Computed values

With r2SCAN+U, we obtain for a CrCl2(110) slab [Pnnm] (outermost layer Cl, subsurface Cl and 2 Cr, from the bulk band edges) an ionization potential (IP) of 6.34 eV.
Calculations on the (110) surface of Hg3ZnS4 [P-43m] (ending in half a plane of Hg over S, from the bulk band edges) with r2SCAN+rVV10 yield an ionization potential (IP) of 6.72 eV.
Calculations on a Bi2CaF12(001) slab [P-1] (outermost layer F, subsurface F and BiF, from the bulk band edges) with HSE06 yield an ionization potential (IP) of 12.28 eV.
With r2SCAN+rVV10, we obtain for a Rb4P21I(110) slab [Cmcm] (outermost layer a half-occupied layer of P, subsurface I, from the bulk band edges) an ionization potential (IP) of 4.88 eV.
Calculations on the (001) surface of BiAlS3 [P21/c] (ending in Bi over S and S, from the bulk band edges) with r2SCAN+rVV10 yield an ionization potential (IP) of 5.08 eV.
Calculations on a FeSrP2O7(001) slab [P21/c] (outermost layer O, subsurface Sr, from the bulk band edges) with HSE06 yield an ionization potential (IP) of 5.76 eV.
Calculations on a clinopyroxene ZnSiO3(110) slab (outermost layer O, subsurface Zn, from the bulk band edges) with HSE06 yield an ionization potential (IP) of 9.23 eV.
With HSE06, we obtain for the (112) surface of kesterite Ag2ZnGeS4 [I-4] (ending in S over 2 S, from the bulk band edges) an ionization potential (IP) of 6.92 eV.
With r2SCAN, we obtain for the (10-1) surface of CaMg5Se6 [C2/m] (ending in Se over CaMg5Se4, from the bulk band edges) an ionization potential (IP) of 5.18 eV.
With HSE06, we obtain for a Ga4SrO7(31-1) slab [C2/c] (outermost layer O, subsurface GaO, from the bulk band edges) an ionization potential (IP) of 7.88 eV.
With HSE06, we obtain for the (100) surface of C14H16CdN2O6S [C2/c] (ending in 2 H over C2H, H and H, from the bulk band edges) an ionization potential (IP) of 5.64 eV.
Calculations on a VCaO2(01-15) slab [R-3m] (outermost layer a half-occupied layer of O, subsurface a half-occupied layer of V, a half-occupied layer of O and Ca, from the bulk band edges) with HSE06 yield an ionization potential (IP) of 4.14 eV.
Calculations on a Cu2CaS2(10-12) slab [P-3m1] (outermost layer S, subsurface Cu, from the bulk band edges) with r2SCAN yield an ionization potential (IP) of 4.33 eV.
With HSE06, we obtain for a K2Be(SeO4)2·2H2O(110) slab [P21/c] (outermost layer OH (out of O3H3), subsurface H (out of SeH), O (out of O2H), OH (out of O2H), Se (out of SeH), O2H2 (out of O3H3) and 2 O, from the bulk band edges) an ionization potential (IP) of 8.51 eV.
Calculations on a K2Co(CO3)2·4H2O(10-1) slab [P21/c] (outermost layer 2 H, subsurface a half-occupied layer of O4H4, O and KC, from the bulk band edges) with r2SCAN+U+rVV10 yield an ionization potential (IP) of 5.16 eV.
With r2SCAN, we obtain for a GeS2(110) slab [I-42d] (outermost layer a half-occupied layer of Ge, subsurface S, from the bulk band edges) an ionization potential (IP) of 6.68 eV.
Calculations on an YPSe3S(010) slab [P-1] (outermost layer Se, subsurface Se and PSe, from the bulk band edges) with HSE06 yield an ionization potential (IP) of 6.57 eV.
Calculations on a Ti2La2O7(100) slab [Cmc21] (outermost layer Ti2La2O7, subsurface Ti2La2O7, from the bulk band edges) with HSE06 yield an ionization potential (IP) of 6.13 eV.
With r2SCAN+rVV10, we obtain for a CsOH·3H2O(001) slab [P21/c] (outermost layer H, subsurface H, from the bulk band edges) an ionization potential (IP) of 5.64 eV.
Calculations on a thortveitite-type Mg2As2O7(010) slab [C2/m] (outermost layer Mg, subsurface 2 O, from the bulk band edges) with HSE06 yield an ionization potential (IP) of 8.54 eV.
With HSE06, we obtain for a MoDyB4(100) slab [Pbam] (outermost layer B (out of DyMoB), subsurface B, DyMoB (out of DyMoB2) and B, from the bulk band edges) (remark: 4f levels left out) an ionization potential (IP) of 4.64 eV.
Calculations on an ordered GeTe0.5S0.5(10-1) slab [P21/m] (outermost layer Ge, subsurface S, from the bulk band edges) with HSE06 yield an ionization potential (IP) of 4.51 eV.
Calculations on an ordered CdTe0.5Se0.5(100) slab [P-4m2] (outermost layer a half-occupied layer of CdTe, subsurface CdSe, from the bulk band edges) with r2SCAN+rVV10 yield an ionization potential (IP) of 5.79 eV.
With r2SCAN+rVV10, we obtain for a Nd2(C2O4)3·6H2O(1-10) slab [P-1] (outermost layer H, subsurface a half-occupied layer of O2H2, H, H, a half-occupied layer of O, H, a half-occupied layer of O, NdOH (out of NdO2H2), O and CO2, from the bulk band edges) (remark: 4f levels left out) an ionization potential (IP) of 5.99 eV.
Calculations on a C4H8Li2O8(012) slab [P-1] (outermost layer CHO2, subsurface LiC2H3O, from the bulk band edges) with HSE06 yield an ionization potential (IP) of 8.10 eV.
With r2SCAN+rVV10, we obtain for the (001) surface of Ca2Bi [I4/mmm] (ending in Ca over Bi, from the bulk band edges) an ionization potential (IP) of 2.72 eV.
With r2SCAN, we obtain for an Ir2NbScSb2(001) slab [Pmn21] (outermost layer a half-occupied layer of Ir, subsurface Ir and NbSb, from the bulk band edges) an ionization potential (IP) of 4.21 eV.
With r2SCAN+rVV10, we obtain for a CdI2-type ZrSe2(0001) slab (outermost layer Se, subsurface Zr, from the bulk band edges) an ionization potential (IP) of 5.89 eV. In the lab, ZrSe2 (P-3m1) shows an ionisation energy of 6.12 eV (single crystal, (001) face, photoemission).
With HSE06, we obtain for a MgCu2SiTe3S(11-1) slab [Cm] (outermost layer a half-occupied layer of Mg, subsurface S, from the bulk band edges) an ionization potential (IP) of 5.95 eV.
With HSE06, we obtain for a marcasite-type RuSb2(001) slab (outermost layer RuSb2, subsurface RuSb2, from the bulk band edges) an ionization potential (IP) of 4.52 eV.
With HSE06, we obtain for the (102) surface of BeAl2SiN4 [I-42m] (ending in BeAl2SiN4 over BeAl2SiN4, from the bulk band edges) an ionization potential (IP) of 7.16 eV.
Calculations on an InSb2S4Cl(20-1) slab [C2/m] (outermost layer S, subsurface S, 2 Sb (out of Sb2Cl) and 2 S, from the bulk band edges) with r2SCAN+rVV10 yield an ionization potential (IP) of 6.18 eV.